Crystal & Space group & System & Method & Remark & Result & expt. \\
\hline
Sc2IrNi & Fm-3m, No. 225 & - & r2SCAN & - & formation energy -0.8 eV/atom & - \\
Hf6SnGeN2 & Amm2, No. 38 & m/n superlattice, m = 1, n = 1 & PET-OMat-S (machine-learned potential) & - & volume 17 Å³/atom & - \\
YInAl2 & P4/mmm, No. 123 & - & PET-OMat-S (machine-learned potential) & - & formation energy -0.4 eV/atom & - \\
In4SeS & R-3m, No. 166 & m/n superlattice, m = 2, n = 2 & PBEsol & - & density of states within about 0.4 eV of the Fermi level 0.343 states/eV per atom & - \\
Ta2Te2Se3S3 & C2, No. 5 & m/n superlattice, m = 2, n = 2 & PET-MAD-S 1.6 (machine-learned potential) & - & formation energy -0.6 eV/atom & - \\
ZrTiMn2Co2Ga2 & P-4m2 & 1 + 1 superlattice & mBEEF & doubtful & calculated band gap 0.0 eV & - \\
4H-ZnSe & P6_3mc, No. 186 & - & PBEsol & - & volume 22 Å³/atom & ZnSe (F-43m): volume = 22.76 Å³/atom (diffraction) \\
SrAu2Sn2 & P4/nmm, No. 129 & - & PBEsol & - & volume 25 Å³/atom & - \\